First-principles data

1. hexagonal Na₃HO (P6₃mc): rev-vdW-DF2 volume 16 Å³ per atom
2. triclinic Tl₂TiO₃ (P1̄): DFT (r2SCAN) volume 19 Å³ per atom
3. MgInBr3 (R-3): r2SCAN+rVV10 volume 32 Å³ per atom [experimental value: MgInBr3 (Pnma): volume 28.69 Å³/atom (diffraction)]
4. Li2PtCd (F-43m): DFT (r2SCAN) volume 16 Å³ per atom
5. orthorhombic RuBr₂F (Immm): r2SCAN+rVV10 volume 22 Å³ per atom
6. Rb2ZrS4 (Pbca): r2SCAN+rVV10 volume 28 Å³ per atom
7. rhombohedral Cs₂K₂CdP₂ (R3̄m): r2SCAN+rVV10 volume 40 Å³ per atom
8. tetragonal LaPd₂P₂ (I4/mmm): optB86b-vdW volume 18 Å³ per atom
9. Zr2Te4O11Br2 (P-1): r2SCAN+rVV10 volume 17 Å³ per atom [experimental value: volume 17.41 Å³/atom (100 K, diffraction)]
10. orthorhombic CuGaSeS (Pmm2): hybrid DFT (HSE06) volume 20 Å³ per atom
11. rhombohedral GaSi₂As (R3m): DFT (r2SCAN) volume 21 Å³ per atom
12. tetragonal Y₃Ni₄B₄C₃ (I4/mmm): r2SCAN+rVV10 volume 11 Å³ per atom [experimental value: volume 11.59 Å³/atom (diffraction)]
13. CsZnSb (P63/mmc): r2SCAN+rVV10 volume 36 Å³ per atom
14. NbSCl2 (C2): r2SCAN+rVV10 volume 23 Å³ per atom
15. hexagonal AuGe (P6₃/mmc): DFT (r2SCAN) volume 20 Å³ per atom
16. Al2S3 (Cc): HSE06+D3 volume 21 Å³ per atom